Simulation summary

tetragonal RuTl3 in P42/mnm by PET-OMat-S (machine-learned potential) -> bulk modulus 67 GPa
monoclinic SnMoO5 in Pm by DFT (PBEsol) -> computed smallest direct gap 1.157 eV
Zn2SSe in R3m by PBEsol+D3(BJ) -> volume 20.8 Å³ per atom
SbBiSeTe2, sheet by DFT (PBEsol) (remark: doubtful) -> ionization potential 5.14 eV
ZrGeO4 in I41/a, -1.2% biaxial strain in the (110) plane by DFT (PBEsol) -> lattice constant c 10.41 Å, density 6.138 g/cm³, mean distance to the nearest neighbour 1.835 Å, shortest distance from O to its first shell of neighbours 1.775 Å, longest distance from O to its first shell of neighbours 1.781 Å, strain normal to the (110) plane 1.129 % [lab value: unstrained ZrGeO4 (I41/a): a = 4.866, c = 10.55 Å]
monoclinic Co5Pt3Pd2 in P2/m, ferromagnetic (010) sheets with alternating magnetization by DFT (PBEsol) -> net magnetic moment 0.00 μB per atom
Cs2LiVO4 in Cmc21, -2% biaxial strain in the (001) plane by PBE+U (remark: doubtful) -> hole mass (harmonic mean over directions) 3.711 m_e
wurtzite InAs in P63mc, +0.5% biaxial strain in the (0001) plane by SevenNet-0 (machine-learned potential) -> lowest optical phonon at the zone centre (negative if imaginary) 44.67 cm⁻¹
AlN, -3% strain applied along the [11-20] axis by HSE06@PBE -> computed smallest direct gap 5.556 eV [lab value: unstrained AlN (adamantine, P63mc): band gap = 6.2 eV (300 K)]
trigonal Zn4S3Se in P3m1 by DFT (PBE) -> lattice constant a 3.900 Å, lattice constant c 25.52 Å, density 4.313 g/cm³, mean distance to the nearest neighbour 2.371 Å, shortest distance from S to its first shell of neighbours 2.352 Å, longest distance from S to its first shell of neighbours 2.378 Å
half-Heusler TiCoSb in F-43m, -3% biaxial strain in the (111) plane by DFT (PBEsol) (remark: without LO-TO splitting) -> highest zone-center phonon frequency 288 cm⁻¹ [lab value: unstrained TiCoSb (half-Heusler, F-43m): highest zone-centre phonon = 264 cm⁻¹ (300 K, Raman spectroscopy)]
K3W4O12 in Im-3m, at 16 GPa by DFT (PBEsol) (remark: doubtful) -> density of states within about 0.4 eV of the Fermi level 0.159 states/eV per atom